1. tetragonal ScAlN2 in P4/mmm, under +4.5% shear between [100] and [001]: PBEsol average electron effective mass 0.20 mₑ
2. monoclinic ZrTiCo2Si4 in Pm, (100) biaxial strain, ε = +3%: PBEsol a-axis lattice constant 4.890 Å, unit-cell parameter b 3.869 Å, lattice constant c 5.820 Å, theoretical density 5.570 g cm⁻³, avg. NN distance rNN 2.437 Å, shortest bond length from Co to its first coordination sphere 2.374 Å
3. K2Te3 in Pnma, +1.5% biaxial strain in the (001) plane: PBEsol (remark: doubtful: the k-points may have missed a band edge, or a crossing of bands) calculated band gap Eg 0.69 eV
4. trigonal La2AlLuO6 in P3m1: PBE enthalpy of formation -3.06 eV atom⁻¹
5. tetragonal Mg2PbPBr3 in P4/mmm: PBEsol cell volume per atom 26.2 Å³ per atom
6. TaMoO4, atomically thin sheet, in-plane strain: +0.75%, biaxial: MACE-MPA-0 (machine-learned potential) strain energy 2.108 meV atom⁻¹, mean normal membrane stress (tension positive) 1.714 N/m
7. monoclinic HfMoO5 in Pm: r²SCAN (remark: doubtful) average electron effective mass 0.78 mₑ
8. orthorhombic GeSi2 in Imma, at 1.5 gigapascals: LDA cell volume per atom 20.3 Å³ per atom
9. trigonal TaSn2Se6 in P-3m1, (0001) biaxial strain, ε = +1%: PBE+D3(BJ) strain perpendicular to the (0001) plane -0.712 %
10. rhombohedral LiIn in R-3m: optB88-vdW cell volume per atom 22.1 Å³ per atom [experiment: LiIn (Fd-3m): volume = 19.53 Å³/atom (diffraction)]
11. tetragonal Sr2ZrPbO6 in I4/m: SCAN average electron effective mass 0.39 mₑ
12. cubic PtSe in F-43m: SCAN (remark: doubtful: it includes the strain energy of another functional's geometry) energy difference ΔE with respect to the P42/m phase 394.5 meV atom⁻¹
13. cubic rubidium cadmium fluoride in Pm-3m: PET-MAD-S 1.6 (machine-learned potential) (remark: without LO-TO splitting) highest-frequency Γ mode without LO–TO splitting 429 cm-1
14. Pb2TiTaO6 in P4/mmm: LDA cell volume per atom 12.3 Å³ per atom
15. trigonal Mg3Zn5O8 in P3m1, +2% uniaxial deformation along [1-100]: PBE cell volume per atom 12.4 Å³ per atom
16. tetragonal RbCs3BrICl2 in P4/mmm: PBEsol (remark: doubtful) hole effective mass mh* harmonically averaged over directions 1.035 mₑ
17. trigonal CdSnPCl in P3m1: r²SCAN density of states N(E) averaged over approximately EF ± 0.2 eV 0.178 states/eV per atom
18. Mg5ZnO6 in Cmmm, at 5 GPa: PBEsol calculated band gap Eg 2.89 eV
19. tetragonal Ba2TiSnO6 in P4/mmm, (001) biaxial strain, ε = +2%: PET-OMAD-S (machine-learned potential) cell volume per atom 13.7 Å³ per atom
20. rhombohedral InSbSe3 in R3m: LDA cell volume per atom 24.8 Å³ per atom
21. wurtzite aluminum antimonide in P63mc, wurtzite starting geometry: WC energy relative to the rock-salt phase -144.4 meV atom⁻¹
22. rhombohedral BeSnCTe in R3m: rev-vdW-DF2 enthalpy of formation 0.63 eV atom⁻¹
23. tetragonal PbSiGe2 in P-4m2: PBEsol a-axis lattice constant 4.146 Å, lattice constant c 6.015 Å, theoretical density 6.110 g cm⁻³, avg. NN distance rNN 2.508 Å, shortest bond length from Ge to its first coordination sphere 2.451 Å, largest Ge–ligand distance in the first coordination shell 2.682 Å
24. orthorhombic Pb3TiZr2O9 in Cmmm, at 12 gigapascals: SevenNet-l3i5 (machine-learned potential) cell volume per atom 13.3 Å³ per atom